Simulation summary

Formula; Symmetry; experimental value; Method; Mean atomic volume [Å³ per atom]
Mg2ZnSn3O6; Fmm2, #42; -; MACE-MPA-0 (machine-learned potential); 17.1
27R-SiC; -; volume 10.34 Å³/atom (27-layer polytype, diffraction); EDIP (force field); 10.4
Mg2IrPtCu4; I4/mmm; -; vdW-DF-cx; 13.4
VTiGe4; C2/m, #12; -; hybrid DFT (HSE06); 15.1
Au5Sn; C2/m, #12; Au5Sn (R32): volume 17.88 Å³/atom (diffraction); N12; 18.2
In2AlBAs4; Amm2, #38; -; DFT (LDA); 22.3
Mg5CdO6; P-6m2, #187; -; DFT (r2SCAN); 11.9
InAl3N3P; Pm, #6; -; hybrid DFT (HSE06); 13.6